DFT results

Within r2SCAN, a neutral vacancy on the P sublattice (V_P) (site 1 of 5) in In2Al6P5As3 (P3m1) (supercell size: 48 atoms) is found to have a maximum spin magnetic moment on a single atom of 0.109 Bohr magnetons.
Within HSE12s, a (10-11) thin film of Ta6Mo (thickness ≈ 8 Å, indexed as {653} in the underlying cubic cell, V substituted for the outermost Ta) is found to have a maximum spin magnetic moment on a single atom of 2.391 Bohr magnetons.
an YbFe2Ge2(100) slab (I4/mmm) (3.9 Å slab) was studied in HISS (remark: doubtful: the result may owe much to the strain of another method's geometry), where its maximum spin magnetic moment on a single atom equals 2.639 Bohr magnetons.
Within r2SCAN, a sheet of VPt3S3Se5 (Cm) (2 layers) is found to have a maximum spin magnetic moment on a single atom of 1.273 Bohr magnetons.
CoPtF6 (R-3) was studied in PBEsol+U, where its maximum spin magnetic moment on a single atom equals 2.765 Bohr magnetons.
a BaVRuO6(11-20) slab (P312) (5.1 Å slab) was studied in r²SCAN+D3(BJ)-ATM (remark: not the ground state), where its maximum spin magnetic moment on a single atom equals 0.454 Bohr magnetons.
Within SCAN+rVV10, a neutral Cl vacancy (8-fold site) in Y2NCl3 (Pbcn) (24-atom cell) is found to have a maximum spin magnetic moment on a single atom of 0.100 Bohr magnetons.
Within PBEsol, a NdY3S6(010) slab (P21/m) (5.9 Å slab) is found to have a maximum spin magnetic moment on a single atom of 3.046 Bohr magnetons.
Rb2LiFeF6 (Fm-3m) was studied in SCAN+rVV10, where its maximum spin magnetic moment on a single atom equals 4.262 Bohr magnetons.
Within HSE06, LaCrCl5F (I4mm) is found to have a maximum spin magnetic moment on a single atom of 2.619 Bohr magnetons.
Within SCAN+rVV10, Mn2GeI6 (P-31m) (remark: not the ground state) is found to have a maximum spin magnetic moment on a single atom of 4.468 Bohr magnetons.
Within r2SCAN, the (110) surface of TaMnFeSn (F-43m) (10.7 Å film) is found to have a maximum spin magnetic moment on a single atom of 3.782 Bohr magnetons.
Within r2SCAN, a Nb atom occupying a Si lattice site (Nb_Si) (site 2 of 4) in silicon dioxide (SiO2) (P1) (12.5% Nb-doped) (remark: doubtful: differences from other cells or methods may come from unequal k-meshes, smearings or other settings) is found to have a maximum spin magnetic moment on a single atom of 0.705 Bohr magnetons.
a NiTeO4(110) slab (Imma) (8.5 Å slab) was studied in TASK (remark: not the ground state), where its maximum spin magnetic moment on a single atom equals 0.941 Bohr magnetons.
A Bi atom occupying a Sr lattice site (Bi_Sr) (8-fold site) in strontium orthogermanate (Sr2GeO4) (P21/c) (site fraction 1/8) was studied in PBEsol (remark: doubtful: differences from other cells or methods may come from unequal k-meshes, smearings or other settings), where its maximum spin magnetic moment on a single atom equals 0.227 Bohr magnetons.
Within TASK, a Bi atom occupying a Pb lattice site (Bi_Pb) in SrPbSe2 (P4/mmm) (site fraction 1/8) is found to have a maximum spin magnetic moment on a single atom of 0.340 Bohr magnetons.
Within PBEsol, an O atom occupying a F lattice site (O_F) in perovskite potassium iron trifluoride (8.33% O-doped) (remark: doubtful: the result may have an error that comes from the set-up or the analysis) is found to have a maximum spin magnetic moment on a single atom of 3.612 Bohr magnetons.
Within TASK, TiVRhGa (F-43m) is found to have a maximum spin magnetic moment on a single atom of 2.474 Bohr magnetons.
manganese dibromide (MnBr2) (P63mc) was studied in LDA, where its maximum spin magnetic moment on a single atom equals 4.379 Bohr magnetons. As measured, MnBr2 (trigonal, P-3m1) has an ordered moment of 5 μB (for Mn, 1.35 K).
Within r2SCAN, a sheet of NiTa2F12 (P-1) (2 layers) is found to have a maximum spin magnetic moment on a single atom of 1.776 Bohr magnetons.
Within SCAN0, copper metavanadate (CuV2O6) (P-1) is found to have a maximum spin magnetic moment on a single atom of 0.787 Bohr magnetons. When CuV2O6 (P-1) is measured, the ordered moment is 0.72 μB (for Cu, assuming one of two possible magnetic structures, extrapolated to 0 K, by neutron diffraction, on a powder).
a NaDySe2(11-20) slab (R-3m) (4.1 Å slab) was studied in PBEsol, where its maximum spin magnetic moment on a single atom equals 4.813 Bohr magnetons.
Within DD-r²SCANH, a Mg atom occupying an In lattice site (Mg_In) in CaInGaF6 (P312) (25% Mg-doped) (remark: doubtful: the result may have an error that comes from the set-up or the analysis) is found to have a maximum spin magnetic moment on a single atom of 0.180 Bohr magnetons.
Tl4Cr2F2I5Cl (C2/m) was studied in HSE06, where its maximum spin magnetic moment on a single atom equals 3.348 Bohr magnetons.
Within LDA, a Re atom occupying a Zn lattice site (Re_Zn) in ilmenite-type zinc metastannate (site fraction 1/8) (remark: doubtful: differences from other cells or methods may come from unequal k-meshes, smearings or other settings) is found to have a maximum spin magnetic moment on a single atom of 2.234 Bohr magnetons.
Within HSE12s, a ZnMoF6(11-20) slab (R-3) (7.8 Å slab) is found to have a maximum spin magnetic moment on a single atom of 1.378 Bohr magnetons.
Ba2HoSbO6 (Fm-3m) was studied in PBEsol+SOC (remark: not the ground state; doubtful), where its maximum spin magnetic moment on a single atom equals 3.715 Bohr magnetons and its largest single-atom μ_orb (magnitude) equals 3.184 Bohr magnetons.
Within r2SCAN, ZrVO4 (P2/c) is found to have a maximum spin magnetic moment on a single atom of 0.828 Bohr magnetons.
Within r2SCAN, a Hf atom occupying a Sc lattice site (Hf_Sc) (site 2 of 2) in Sc2TiVO6 (R3) (25% Hf-doped) (remark: not the ground state) is found to have a maximum spin magnetic moment on a single atom of 2.187 Bohr magnetons.
elpasolite-type K2LiFeF6 was studied in r²SCAN+rVV10, where its maximum spin magnetic moment on a single atom equals 4.158 Bohr magnetons.
Within PBEsol, a (110) thin film of RhNiCuGa (~8 Å thick, outermost Cu replaced by Mn) is found to have a maximum spin magnetic moment on a single atom of 3.733 Bohr magnetons.
The (10-10) surface of BaMnP2Se8 (P-3) (5.3 Å film) was studied in r²SCAN+rVV10, where its maximum spin magnetic moment on a single atom equals 3.923 Bohr magnetons.